DFT results

InGaAl₂P₄ (space group Cm), -4.5% biaxial strain in the (001) plane | HSE | computed smallest direct gap 2.182 eV
AcSCl (space group F4̄3m) | HSE12 | computed smallest direct gap 5.167 eV
wadsleyite (magnesium orthosilicate) (space group Imma) | HSE | a 5.698 angstrom | b lattice parameter 11.43 angstrom | length of lattice vector c 8.258 angstrom | calculated density 3.474 g/cm3 | ⟨dNN⟩ 1.779 angstrom [experiment: a = 5.698, b = 11.438, c = 8.257 Å (diffraction, on the paper's own axes), density = 3.4729 g/cm³ (beta (modified spinel), from unit cell)]
MnSnBr₆ (space group R3̄) | GGA-PBEsol | highest Γ-point phonon frequency of the simulation cell 194.7 cm⁻¹ | maximum local spin moment 4.242 μ_B
NbMo7 (space group Cmmm) | GGA-PBEsol | volume 16 Å³/atom
argutite (germania), +2.4% uniaxial strain along [110], other dimensions held | PBEsol+D3(BJ) | computed VBM–CBM gap 1.2 eV [experiment: unstrained GeO2 (rutile, P42/mnm): band gap = 4.68 eV (10 K, optical absorption)]
CdZnIn₄O₈ (space group R3m), -0.8% biaxial strain in the (0001) plane | GGA-PBEsol | lowest optical-branch frequency at the BZ center (negative for an imaginary mode) 79.42 cm⁻¹
Cs₄TlI₄Cl (space group I4), +1.6% uniaxial strain along [100], other dimensions held | r²SCAN | total energy per atom referenced to zero strain 0.931 meV atom⁻¹ | uniaxial stress (tension positive) 0.338 GPa
Li2CdSnBr6 (space group R3), +0.75% biaxial strain in the (10-10) plane | HSE | lowest optical-branch frequency at the BZ center (negative for an imaginary mode) 44.88 cm⁻¹
Sr₅ZnO₆ (space group C2/m) | r²SCAN+D3(BJ)-ATM | conduction-band effective mass 0.37 m_0
TiMnIrSn (space group F4̄3m) | GGA-PBEsol | volume 15 Å³/atom
CaAuSi (space group P4/nmm) | MACE-MPA-0 (machine-learned potential) | ΔHf -0.5 eV atom⁻¹
OsSi₄P₄ (space group P1), +3% uniaxial strain along [010], other dimensions held | GGA-PBEsol | computed smallest direct gap 1.693 eV
strontium pyroantimonate weberite | evGW0@r²SCAN | computed VBM–CBM gap 4.1 eV [experiment: band gap = 3.86 eV (powder, UV-vis diffuse reflectance)]
rhombohedral BiAlO₃ | r²SCAN | a 5.373 angstrom | length of lattice vector c 13.36 angstrom | calculated density 8.473 g/cm3 | ⟨dNN⟩ 1.955 angstrom [experiment: a = 5.375, c = 13.393 Å (trigonal), density = 8.201 g/cm³ (perovskite, from unit-cell volume)]
LaInTe₂ (space group Amm2) | r²SCAN (remark: without LO-TO splitting) | highest-frequency Γ mode without LO–TO splitting 161 cm⁻¹
La₂AgSi (space group Pmmm) | optB88-vdW | volume 26 Å³/atom
CaZrPt₂Sn (space group I4̄m2) | PET-OMat-S (machine-learned potential) | GH 22.09 GPa | Young's modulus (Voigt–Reuss–Hill average) 61.77 GPa | C11 112.8 GPa | C12 88.35 GPa | C13 89.67 GPa | C33 167.4 GPa
Mg₂NbPd₃ (space group P4/mmm), +2% biaxial strain in the (100) plane, other dimensions held | r²SCAN (remark: without LO-TO splitting) | highest-frequency Γ mode without LO–TO splitting 265 cm⁻¹
Zn₆Te₅S (space group Cm), +1% biaxial strain in the (001) plane | rVV10 | computed smallest direct gap 0.343 eV
Mg₃Hf₂TiIr₃Ga₃ (space group Imm2), +3.6% biaxial strain in the (001) plane, other dimensions held | r²SCAN | computed smallest direct gap 1.199 eV
B19 TiPt (space group Pmma), +1.5% uniaxial strain along [001] | r²SCAN | a 4.572 angstrom | b lattice parameter 2.757 angstrom | length of lattice vector c 4.926 angstrom | calculated density 12.99 g/cm3 | ⟨dNN⟩ 2.728 angstrom | shortest Ti–neighbor distance in the first coordination shell 2.728 angstrom [experiment: TiPt (Pmma): a = 4.592, b = 2.761, c = 4.838 Å (powder, on the paper's own axes)]
CsK2InCl6 (space group R3) | GGA-PBEsol | C33 18.10 GPa | C44 6.79 GPa | Poisson's ratio from the Hill-averaged bulk and shear moduli 0.351 | polycrystalline longitudinal sound velocity 2.932 km s⁻¹ | shear sound speed (polycrystalline) 1.406 km s⁻¹ | elastic-constant Debye temperature TD 145.5 K
Sc₄Pt₄BiSb₃ (space group P4̄3m) | r²SCAN | polycrystalline longitudinal sound velocity 4.487 km s⁻¹ | shear sound speed (polycrystalline) 2.419 km s⁻¹ | elastic-constant Debye temperature TD 288.1 K
CoIn₂Cu (space group P4/mmm) | SevenNet-0 (machine-learned potential) (remark: not the ground state) | ΔHf 0.1 eV atom⁻¹
KLuSe₂ (space group P3̄m1), +1% biaxial strain in the (10-10) plane | GGA-PBEsol | static relative permittivity 13
cubic cesium hafnium bromide | r²SCAN (remark: without LO-TO splitting) | highest-frequency Γ mode without LO–TO splitting 200 cm⁻¹
K₆OTe₂ (space group P3̄m1) | GGA-PBEsol | ΔHf -1.0 eV atom⁻¹
L12 CrNi₃ (space group Pm3̄m) | GGA-PBEsol | lowest optical-branch frequency at the BZ center (negative for an imaginary mode) 218.9 cm⁻¹
CaZnO₂ (space group P3₁21) | r²SCAN+D3(BJ) | harmonic mean of the directional hole effective masses 3.718 m_0
ZrZnSn₂ (space group P4/mmm), on the lattice of ZrZnAl2 | HSE | density of electronic states g(E) within roughly 0.2 eV on either side of the Fermi level 0.379 states/eV per atom | average electron speed at the Fermi level 7.878 10⁵ m/s
MoSi2-type Au₂Al (space group I4/mmm) | LDA | lowest optical-branch frequency at the BZ center (negative for an imaginary mode) 93.56 cm⁻¹